ordered Sc0.5Al0.5N in P3m1, no. 156, silicon replacing aluminum (SiAl), dopant: Si, 16.7% by B3LYP → computed width of the largest electronic gap close to EF 3.738 eV, computed HOMO-LUMO energy gap ΔEHL 0.000 eV
ordered NaTa0.5Nb0.5O3 in R3, no. 146 by MACE-MPA-0 (machine-learned potential) → mean atomic volume 12.4 Å³/atom
In5GaTe2Se4 in Cm, sheet, 1 layer by PET-OMat-S+D3(BJ) (machine-learned potential) → cleavage energy Ecl 0.31 J/m²
Au6AsPS6 in R3, no. 146 by PBEsol → ε(0) 12.2
GeSb2Se2Te2 in R3m, no. 160, 2D form, layer number N = 1 by LAK (remark: doubtful: it includes the strain energy of another functional's geometry) → heat of formation -0.01 eV/atom
rutile (TiO2), (110) surface plane, 12.9 Å thick by LDA → IP 7.71 eV [lab value: ionisation energy = 8.2 eV ((110) face)]
ordered Zr0.2Ti0.8N (001) in Immm, no. 71, 22.8 Å thick by r2SCAN → γ_surf 2.86 J/m²
HgGeSe2 (100) in Pmn2_1, no. 31, 3.9 Å thick by HSE06 (remark: doubtful) → computed band gap 0.81 eV
Heusler LiPd2Ge in Fm-3m, (110) surface, 10.6 Å film by r²SCAN+rVV10 → vacuum work function 4.25 eV
θ-Al2Cu by r²SCAN+rVV10 → average DOS within approximately ±0.2 eV of the Fermi level 0.317 states/eV per atom
aragonite-type SrCO3 (001), 4.2 Å thick by PBEsol → E_vac − E_CBM 1.16 eV
InScAl2O6 (010) in P2_1/c, no. 14, 10.3 Å thick by r²SCAN+rVV10 → E_vac − E_CBM 3.65 eV
YAuGe (11-20) in P6_3mc, no. 186, 8.9 Å thick by PBE → vacuum work function 3.83 eV
Co2NiSi6 in I4/mmm, Pt substituting for Ni, 1 in 5 by LDA → average DOS within approximately ±0.4 eV of the Fermi level 0.255 states/eV per atom
ordered Hf0.25Ti0.75N (110) in P4/mmm, no. 123, 6.5 Å thick by PBE → nearest-neighbor distance averaged over all atoms 2.079 angstrom, slab thickness between the outermost nuclei 4.572 angstrom, min. internuclear distance 1.977 angstrom
ordered In0.5Ga0.5Sb in P3m1, no. 156, neutral antimony on the indium site (SbIn), 36-atom supercell, referenced to the pure elements by PBEsol (remark: doubtful) → formation enthalpy 1.24 eV